DFT results

According to optB88-vdW, hexagonal titanium aluminum carbide 312 in P6_3/mmc, no. 194 has a second-order elastic constant C33 of 292 GPa, a second-order elastic constant C44 of 117 GPa and a second-order elastic constant C66 of 138 GPa.

According to PBE+D3, ferroelectric tin hypothiodiphosphate has a mean atomic volume of 22 A^3/atom. In experiments on it, the volume is 22.86 Å³/atom (diffraction).

According to PBE+D3, AlSb in F-43m has a static dielectric constant of 13. Experimentally, it has a static permittivity of 11 (zincblende).

According to BEEF-vdW, cubic niobium stannide has a shear modulus (isotropic average) of 32.0 GPa, a tensile modulus (isotropic) of 90.1 GPa, a ν_iso of 0.408, a second-order elastic constant C11 of 219 GPa, a second-order elastic constant C12 of 135 GPa and a second-order elastic constant C13 of 135 GPa. In experiments on it, the Young's modulus is 130 GPa (A15, polycrystal, 300 K, reacted layer, about 1-2 at.% Cu, slightly Sn-poor, vibrating reed), the C11 is 253.8 GPa (single crystal, 300 K, ultrasonic velocity) and the C12 is 112.4 GPa (single crystal, 300 K, 24.5 at.% Sn, ultrasonic).